Simulation summary

BeO$_6$P$_2$ (C2/c, monoclinic) / r2SCAN+rVV10 / volume per atom 15.5 Å3/atom [observed: BeO6P2 (P21/c): volume 11.51 Å³/atom (diffraction)]
Ba$_4$Fe$_3$HfO$_{12}$ (R3m, rhombohedral) / r²SCAN / volume per atom 13.4 Å3/atom
K$_2$SiSn (C2/c, monoclinic) / r²SCAN / volume per atom 35.6 Å3/atom
Br$_6$CaTl$_4$ (P4/mnc, tetragonal) / r2SCAN+rVV10 / volume per atom 31.8 Å3/atom
Ca$_2$Ge$_3$Pd (P6/mmm, hexagonal) / GGA-PBE / volume per atom 22.4 Å3/atom [observed: volume 21.82 Å³/atom (diffraction)]
KNaPd2S4 (P21/m) / r2SCAN+rVV10 / volume per atom 20.9 Å3/atom
MnMoO$_4$ (Cmmm, orthorhombic) / r2SCAN+U / volume per atom 10.7 Å3/atom [observed: MnMoO4 (C2/m): volume 14.23 Å³/atom (diffraction)]
KCr3S5 (C2/m) / GGA-PBE / volume per atom 19.1 Å3/atom